Simulation summary

Calculations on Sn3Ce (Pm-3m) with r2SCAN+D3 yield a unit-cell edge length a of 4.689 angstrom. In experiments on it, a = 4.722 Å (ordered Cu3Au type). With BEEF-vdW, we obtain for Gd5Si3 (P6_3/mcm) a m_spin(Gd) of 7.17 μ_B. Calculations on ilmenite NaBiO3 (R-3) (on the r2SCAN structure) with G0W0 from PBE yield a calculated band gap of 2.8 eV. Measurements on it find an optical gap of 2.6 eV (at an unstated temperature). With vdW-DF-cx, we obtain for AgInTe2 (I-42d) an atomic volume of 33 Å3/atom. Experiment gives it a volume of 33.02 Å³/atom (diffraction). With optB86b-vdW, we obtain for CeIn3 (Pm-3m) an atomic volume of 25 Å3/atom. Measurements on CeIn3 (Pm-3m) find a volume of 25.80 Å³/atom (diffraction). With HSE06+D3, we obtain for rock-salt lithium hydride a TO phonon frequency at Γ of 717 cm⁻¹. Experimentally, LiH (Fm-3m) has a zone-centre TO phonon of 590 cm⁻¹ (6Li isotope, infrared reflectivity). With OFR2, we obtain for Al2Os (I4/mmm) an atomic volume of 14 Å3/atom. Calculations on L12 Cu3Pt with rev-vdW-DF2 yield an atomic volume of 13 Å3/atom. Calculations on InRbS2 (C2/c) (on the r2SCAN+rVV10 structure) with HSE yield a calculated band gap of 3.3 eV. Calculations on lanthanum dititanate (La2Ti2O7) (P2_1) with PBE0 yield an atomic volume of 13 Å3/atom. In the lab, it shows a volume of 12.65 Å³/atom (diffraction). With r2SCAN with independent particles and HSE06's gap, where absorption reaches 1 per μm, we obtain for Pb4V2O21Se6 (Fdd2) (on the r2SCAN structure) a calculated optical gap E_opt of 3.67 eV. With optB88-vdW, we obtain for Tl2S (R3) a calculated lowest direct bandgap of 1.05 eV. When it is measured, the band gap is 1.12 eV (anti-CdI2-type superstructure, optical absorption). Calculations on Na3Li(SO4)2·6H2O (R3c) with r2SCAN+rVV10 yield a heat of formation of -1.5 eV/atom. Calculations on Bi4Si3O12 (I-43d) with r²SCAN yield an effective isotropic shear modulus μ of 56.0 GPa, an isotropic Young's modulus of 131 GPa, a polycrystalline Poisson's ratio ν of 0.170, a C11 of 145 GPa, a C12 of 26.4 GPa and a C13 of 26.4 GPa. With LDA, we obtain for Co4Nb2O9 (P-3c1) a m_spin(Co) of 1.45 μ_B. Measurements on it find an ordered moment of 2.52 μB (trigonal, for Co, neutron diffraction). Calculations on Pd3Lu (Pm-3m) with GGA-PBE yield an atomic volume of 17 Å3/atom. Experimentally, Pd3Lu (Pm-3m) has a volume of 16.43 Å³/atom (diffraction). With vdW-DF2, we obtain for mullite-type Ga4Bi2O9 a heat of formation of -1.8 eV/atom. Calculations on delafossite LaCuO2 (R-3m) with BEEF-vdW yield a unit-cell edge length a of 3.876 angstrom and a cell length c of 17.219 angstrom. Experiment gives it a = 3.833, c = 17.092 Å (delafossite). Calculations on YCsTe3O8 (R-3) with rVV10 yield a heat of formation of -1.8 eV/atom. With HSEsol, we obtain for MgBr2 (P-3m1) an atomic volume of 28 Å3/atom. With r2SCAN+D3, we obtain for Bi2Ge3O9 (P6_3/m) a C33 of 84.5 GPa, a C44 of 31.3 GPa and a C66 of 48.3 GPa. Calculations on NaSmP2S6 (P21/c) with SCAN yield a unit-cell edge length a of 11.661 angstrom, a unit-cell edge length b of 7.316 angstrom, a cell length c of 11.097 angstrom and a lattice angle β of 111.49 degrees. With HSE06+D3, we obtain for cubic zirconium tungstate (P2_13) (remark: D3 may have made this false) a unit-cell edge length a of 9.147 angstrom. Experiment gives it a = 9.18 Å (cubic, 2 K, high-resolution powder diffraction). With revPBE+D3, we obtain for rock-salt yttrium monoantimonide a C33 of 175 GPa, a C44 of 22.8 GPa and a C66 of 22.8 GPa. Calculations on cubic spinel zinc gallium oxide with vdW-DF3-opt2 yield an incompressibility of 178 GPa. Experimentally, it has a bulk modulus of 233 GPa (spinel). Calculations on geversite (platinum diantimonide) with r²SCAN yield a C33 of 245 GPa, a C44 of 57.5 GPa and a C66 of 57.5 GPa. In experiments on PtSb2 (Pa-3), the C44 is 59 GPa (pyrite, single crystal, 298 K, ultrasonic pulse-echo). With HSE06, corrected for spin-orbit coupling, we obtain for lithium tungsten oxide (Li2WO4) (R-3) a heat of formation of -2.3 eV/atom. In experiments on it, the formation enthalpy is -1603.7 kJ/mol (hexagonal, 298 K). Calculations on Co3LuB2 (P6/mmm) with LDA yield a heat of formation of -0.6 eV/atom. Calculations on NbRh3 (Pm-3m) with HSE06+D3 yield a unit-cell edge length a of 3.799 angstrom. Experiment gives it a = 3.865 Å (L1_2). With BEEF-vdW, we obtain for tetragonal potassium hydrogen fluoride an atomic volume of 15 Å3/atom. In the lab, it shows a volume of 13.68 Å³/atom (diffraction). Calculations on alpha-vanadia (Pmmn) with GGA-PBE yield a unit-cell edge length a of 3.567 angstrom, a unit-cell edge length b of 11.511 angstrom and a cell length c of 4.914 angstrom. When it is measured, a = 3.545, b = 11.498, c = 4.345 Å (diffraction, on the paper's own axes). Calculations on Nb2CAs MAX phase (P6_3/mmc) with PBE0 yield a θ_D of 594 K. Experiment gives Nb2CAs (P63/mmc) a Debye temperature of 520 K (211 MAX phase, calorimetric).